DFT results

monoclinic CuTe2Cl (P21/c), 2D slab, 3L / PBE+D3(BJ) / calculated minimum direct energy gap 0.677 eV
hexagonal GaTe (P63/mmc), sheet, 4 layers / r2SCAN+D3(BJ) / calculated minimum direct energy gap 1.349 eV [experiment: GaTe (P63/mmc): smallest direct gap 1.45 eV (film, optical transmission)]
ZnSnO3 (C2/m), (100) surface, 6.3 Å film / HSE06@PBE / calculated minimum direct energy gap 2.210 eV [experiment: bulk ZnSnO3 (R-3): optical gap 3.7 eV (at an unstated temperature, by optical absorption)]
SiO2, (001) film, about 9 Å thick, with S for the outermost O / GGA-PBEsol / calculated minimum direct energy gap 2.921 eV
BaCaF4 (R-3m), (11-20) surface, 8.3 Å film / PBE0@PBE / calculated minimum direct energy gap 8.205 eV
monoclinic TiZrO4 (P2/c) / r²SCAN / calculated minimum direct energy gap 3.217 eV [experiment: TiZrO4 (alloy, Pbcn): band gap 3.65 eV (diffuse reflectance at room temperature)]
CaO / HSE06@PBE / calculated minimum direct energy gap 6.042 eV [experiment: smallest direct gap 7.08 eV (assigned to Γ though others put the least direct gap at X, at an unstated temperature)]
antifluorite Li2O, (110)-oriented surface, film 14.7 angstroms in thickness / GGA-PBE / calculated minimum direct energy gap 3.449 eV
monoclinic Al2Ga2InAs5 (Cm), (010)-oriented surface, film 8.2 angstroms in thickness / HSE / calculated minimum direct energy gap 1.779 eV
monoclinic GaIn3P4 (Cm), (010)-oriented surface, film 6.1 angstroms in thickness / GGA-PBEsol / calculated minimum direct energy gap 0.775 eV [experiment: In0.75Ga0.25P (P63mc): band gap 1.6 eV (nanostructure, 10 K, photoluminescence assigned to band-to-band emission)]
rhombohedral PbMgO3 (R3c), (11-20)-oriented surface, film 5.4 angstroms in thickness / HSE / calculated minimum direct energy gap 2.086 eV
CuInTe2 (I-42d), (110) surface, 8.7 Å film / HSE / calculated minimum direct energy gap 1.552 eV [experiment: bulk CuInTe2 (I-42d): band gap 0.96 eV]
monoclinic GaAuO3 (Cc), (010)-oriented surface, film 18.8 angstroms in thickness / PBE+D3(BJ) / calculated minimum direct energy gap 1.373 eV
trigonal AlGaAs2 (P3m1) / HSE06@PBE / calculated minimum direct energy gap 1.424 eV
tetragonal SnGeO4 (P-421m), (001)-oriented surface, film 18.3 angstroms in thickness / PBE0@PBE / calculated minimum direct energy gap 2.534 eV
CsCl-type CsI (Pm-3m), (110)-oriented surface, film 15.9 angstroms in thickness / PBE0@PBE / calculated minimum direct energy gap 5.170 eV [experiment: CsI (B2 (CsCl type), Pm-3m): band gap 6.4 eV (at zero pressure)]
monoclinic PtZrS2Se2 (Pm), 2D slab, 2L / r²SCAN / calculated minimum direct energy gap 0.669 eV
orthorhombic Ag2SO4 (Fddd), (001) surface, 15.3 Å film / HSE06@PBE / calculated minimum direct energy gap 2.923 eV
monoclinic Ga3AlAs4 (Cm), (010)-oriented surface, film 6.0 angstroms in thickness / LDA / calculated minimum direct energy gap 0.830 eV [experiment: Ga0.75Al0.25As (alloy, F-43m): band gap 1.81 eV (film, 300 K, direct, reflectivity)]
trigonal ZnHgMgTe3 (P3m1) / HSE06@PBE / calculated minimum direct energy gap 1.250 eV
alpha-SnO (P4/nmm) / LDA (remark: doubtful: the gap is so narrow that the bands may be crossed or inverted) / calculated minimum direct energy gap 1.862 eV [experiment: smallest direct gap 2.5 eV]
V2O5, thin (010)-oriented layer, t ≈ 12 Å, outermost O atoms replaced with S / HSE / calculated minimum direct energy gap 2.327 eV
hexagonal BeNaAs (P63/mmc), (11-20)-oriented surface, film 3.8 angstroms in thickness / LAK / calculated minimum direct energy gap 2.144 eV
YInN2 (P4/nmm) / HSE06@PBE / calculated minimum direct energy gap 1.861 eV
HgMgSeTe (R3m), (11-20) surface, 13.5 Å film / GGA-PBEsol / calculated minimum direct energy gap 0.945 eV
rhombohedral MgGaInO4 (R3m) / HSE / calculated minimum direct energy gap 3.875 eV
monoclinic Sb2S3 (C2/m) / PBE+D3(BJ) / calculated minimum direct energy gap 0.811 eV [experiment: Sb2S3 (Pnma): smallest direct gap 1.72 eV (single crystal, optical absorption)]
hexagonal AgBaAs (P63/mmc), (11-20)-oriented surface, film 4.6 angstroms in thickness / GGA-PBEsol / calculated minimum direct energy gap 0.799 eV
monoclinic In2S2Se (C2), (100)-oriented surface, film 4.9 angstroms in thickness / GGA-PBE / calculated minimum direct energy gap 0.954 eV
GaP, thin (110)-oriented layer, t ≈ 8 Å, outermost P atoms replaced with As / vdW-DF-C09 / calculated minimum direct energy gap 1.632 eV
orthorhombic SiGe (Pmm2), (010)-oriented surface, H-terminated 5.9 Å slab / HSE06@PBE / calculated minimum direct energy gap 2.249 eV
rhombohedral GaS (R-3m), 2D slab, 2L / HSE06@PBE / calculated minimum direct energy gap 2.871 eV [experiment: GaS (3-layer polytype, R-3m): band gap 2.55 eV (film, room-temperature photoluminescence)]